Q: What does DFT-PBEsol give for Zn4SnO5 (space group Imm2)?
A: The formation energy is -1.35 eV/atom.

Q: What does PBE+U give for Ni7Gd2DyC2 (space group P63/mmc)?
A: The volume is 13.3 Å³/atom.

Q: What does DFT-PBE give for rocksalt ZrN (space group Fm-3m)?
A: The volume is 12.1 Å³/atom.
Measurements on it find a volume of 11.99 Å³/atom (diffraction).

Task: estimate the DFT-PBEsol result for ordered Ta0.25Nb0.75N (space group Pmm2).
Answer: lattice constant a 2.932 Å, lattice constant b 5.721 Å, lattice constant c 5.078 Å, density 10.05 g/cm³ and mean distance to the nearest neighbour 2.211 Å

Task: estimate the DFT-PBE result for Ta2ZrC3 (space group P-3m1) (remark: doubtful: it includes the strain energy of another functional's geometry).
Answer: formation energy -0.76 eV/atom

Q: What does PBE+D3(BJ) give for MoPBr (space group P-6m2)?
A: The volume is 17.8 Å³/atom.

Task: estimate the SevenNet-l3i5 (machine-learned potential) result for Pd3Ir2NiSi3 (space group Pm).
Answer: shear modulus (Hill average) 45.03 GPa, Young's modulus (Hill average) 125.8 GPa, Poisson's ratio (Hill average) 0.397, longitudinal speed of sound in a polycrystal 4.843 km/s, transverse speed of sound in a polycrystal 1.998 km/s and elastic Debye temperature 280.3 K

Q: What does DFT-PBEsol give for ZrSi5Ge6 (space group C2)?
A: The formation energy is 0.17 eV/atom.